When cubic SRO is calculated with MACE-MPA-0 (machine-learned potential), the mean atomic volume is 13 Å³ per atom. Measurements on SrRuO3 (Pnma) find a volume of 12.08 Å³/atom (diffraction).
When CaPbTi2O6 [P4/mmm, #123] (on the lattice of CaPbHf2O6) is calculated with PBEsol, the computed band gap is 1.6 eV.
When Cd2HgZnS4 [P3m1, #156] is calculated with Stillinger-Weber (force field), the mean atomic volume is 24 Å³ per atom.
When TiSi3O8 [R3m] is calculated with PBEsol, the mean atomic volume is 19 Å³ per atom.
We ran HSE06@PBE on SrPbSn2O6 [I-42m, #121] and found that its computed band gap is 2.4 eV.
When Li3Ga [Fm-3m, #225] (+0.5% uniaxial strain along [111]) is calculated with MACE-MPA-0 (machine-learned potential), the strain energy Es is 0.072 meV/atom and the uniaxial stress (tension positive) is 0.281 GPa.
When hcp lutetium is calculated with SevenNet-0 (machine-learned potential), the mean atomic volume is 30 Å³ per atom. Measurements on it find a volume of 29.69 Å³/atom (diffraction).
We ran r2SCAN on LiAlTaP3 [Ama2, #40] (remark: doubtful: it relaxed to a cell whose proportions differ from the given one's by over 8%) and found that its electronic density of states near the Fermi level (within about 0.4 eV) is 0.185 states/eV per atom.